First-principles data

formula & space group & case & measured & theory & remark & result \\
\hline
tetragonal Al$_2$GaF$_9$ & #123 & - & - & PBEsol & - & theoretical density 3.318 g/cm^3 \\
trigonal BiIn$_2$Pd$_2$ & #156 & - & - & PET-OMat-S (machine-learned potential) & - & average volume per atom 22.4 Å3/atom \\
monoclinic Al$_8$Cu$_3$Rh & #5 & - & - & PBE & - & D(E) averaged from about 0.4 eV below to about 0.4 eV above E$_F$ 0.363 states/eV per atom \\
tetragonal Bi$_2$O$_2$S & #139 & - & - & CHGNet 0.3.0 (machine-learned potential) & without LO-TO splitting & highest optical phonon frequency at Γ 406 cm^-1 \\
hexagonal InCu$_3$NiCo$_3$ & #187 & - & - & PET-OMat-S (machine-learned potential) & - & K$_0$ 146 GPa \\
In2AlAs3 & I-4m2 & -3.6% biaxial strain in the (110) plane & - & PET-OMat-S (machine-learned potential) & - & elastic strain energy 18.98 meV atom⁻¹; mean in-plane normal stress in the tension-positive convention -3.180 GPa \\
vacancy-ordered double perovskite ZrCs$_2$I$_6$ & - & -0.8% (001) biaxial strain & - & AM05 & - & calculated E$_g$ 1.63 eV \\
GeGa4Te7 & P-3m1 & -1% uniaxial strain along [1-100] & - & rev-vdW-DF2 & - & uniaxial stress (tension positive) -0.369 GPa \\
cuprite-type Ag$_2$O & - & - & band gap = 1.46 eV & PBE & doubtful: so small a gap may close between the k-points & calculated E$_g$ 0.04 eV \\
trigonal Na$_3$AsP$_2$H$_{18}$ & #164 & +1.5% (10$\bar{1}$0) biaxial strain & - & PBE & - & average volume per atom 9.4 Å3/atom \\
orthorhombic Al$_3$B$_5$N$_8$ & #44 & - & - & LDA & - & effective mass of electrons 0.84 m_e \\
tetragonal Ga$_6$GdNa & #123 & - & - & PBE & - & unit-cell parameter a 4.296 Å; unit-cell edge length c 8.591 Å; theoretical density 6.269 g/cm^3; mean NN distance 3.012 Å; smallest first-neighbour distance of gallium 3.004 Å; maximum distance from Ga to its first-shell neighbors 3.072 Å \\
orthorhombic TaHfSi$_2$ & #71 & lattice fixed to that of TiTaSi$_2$ & - & r²SCAN & - & D(E) averaged from about 0.2 eV below to about 0.2 eV above E$_F$ 0.362 states/eV per atom; Fermi velocity averaged over the Fermi surface 7.304 10⁵ m/s \\
orthorhombic PdLi$_2$P$_2$O$_7$ & #74 & - & volume = 11.42 Å³/atom (diffraction) & PET-OMAD-S (machine-learned potential) & - & average volume per atom 12.6 Å3/atom \\
tetragonal Sr$_2$LiCBr & #123 & - & - & PBEsol & doubtful: it includes the strain energy of another functional's geometry & E$_{form}$ -0.37 eV per atom \\
tetragonal RuSnSr$_2$O$_6$ & #87 & - & - & MACE-MPA-0 (machine-learned potential) & - & lowest Γ-point phonon frequency excluding acoustic modes (imaginary reported as negative) -70.80 cm^-1 \\